DFT results

1. K3Ge (space group P1): r²SCAN, from the Fermi surface mean plasma frequency 1.69 eV
2. Sc6Ni7Ga16 (space group Fm-3m): r²SCAN, from the Fermi surface mean plasma frequency 2.36 eV
3. CuSb2 (space group #225): r²SCAN+rVV10, from the Fermi surface mean plasma frequency 9.63 eV
4. Ag5Zn3Al3 (space group #160): r²SCAN, from the Fermi surface mean plasma frequency 6.12 eV
5. C49 HfSi2 (space group Cmcm): r²SCAN, from the Fermi surface mean plasma frequency 3.92 eV [measured: plasma energy = 1.5 eV (Drude parameters from optical data collated by Nava et al.)]
6. HfBeB (space group P-6m2): r²SCAN+rVV10, from the Fermi surface mean plasma frequency 6.12 eV
7. Pa3Tc2RhSn3 (space group #12): r²SCAN, from the Fermi surface mean plasma frequency 1.86 eV
8. ZrV (space group #221): r²SCAN, from the Fermi surface mean plasma frequency 3.33 eV
9. Ba2HgTaO6 (space group #225): r²SCAN+rVV10, from the Fermi surface mean plasma frequency 3.37 eV
10. Ag2AuGe (space group #25): r²SCAN, from the Fermi surface mean plasma frequency 6.87 eV
11. AuGa2 (space group #225): r²SCAN, from the Fermi surface mean plasma frequency 7.81 eV
12. MgTi3N (space group #221): r²SCAN, from the Fermi surface mean plasma frequency 3.25 eV
13. LiAg2Sb (space group Pmmn): r²SCAN, from the Fermi surface mean plasma frequency 1.83 eV
14. Ca4AuTe3 (space group #221): r²SCAN, from the Fermi surface mean plasma frequency 1.76 eV
15. PbBi3Sb6 (space group #160): r²SCAN+rVV10, from the Fermi surface mean plasma frequency 3.32 eV
16. CaLuHf2N4 (space group Imma): r²SCAN, from the Fermi surface mean plasma frequency 4.98 eV
17. InNb3S6 (space group P-62m): r²SCAN, from the Fermi surface mean plasma frequency 2.41 eV
18. YHf (space group #129): r²SCAN+D4, from the Fermi surface mean plasma frequency 3.41 eV
19. Cu3SeS2 (space group #164): r²SCAN, from the Fermi surface mean plasma frequency 3.27 eV
20. rocksalt lutetium monoselenide (space group #225): r²SCAN, from the Fermi surface mean plasma frequency 6.89 eV
21. erbium monosilicide (space group #62): r²SCAN+rVV10, from the Fermi surface mean plasma frequency 3.83 eV
22. Y2AsTe (space group R-3m): r²SCAN+rVV10, from the Fermi surface mean plasma frequency 4.03 eV
23. Mg2SbN (space group Cmcm): r²SCAN, from the Fermi surface mean plasma frequency 5.10 eV
24. Zr2Te3 (space group #148): r²SCAN+rVV10, from the Fermi surface mean plasma frequency 2.50 eV
25. Au6Sn5 (space group C2/c): r²SCAN, from the Fermi surface mean plasma frequency 4.57 eV
26. Lu3As2Se (space group #71): r²SCAN, from the Fermi surface mean plasma frequency 4.45 eV
27. Ag4CdSn (space group #216): r²SCAN, from the Fermi surface mean plasma frequency 5.77 eV
28. Ca2LaY5Te8 (space group P4/mmm): r²SCAN+rVV10, from the Fermi surface mean plasma frequency 4.52 eV
29. CsTa2RuTe3 (space group #11): r²SCAN, from the Fermi surface mean plasma frequency 1.44 eV
30. V3P2S (space group #194): r²SCAN, from the Fermi surface mean plasma frequency 2.59 eV
31. ScHf3C4 (space group R-3m): r²SCAN, from the Fermi surface mean plasma frequency 4.43 eV
32. Ta4Nb2C5 (space group R-3m): r²SCAN, from the Fermi surface mean plasma frequency 4.27 eV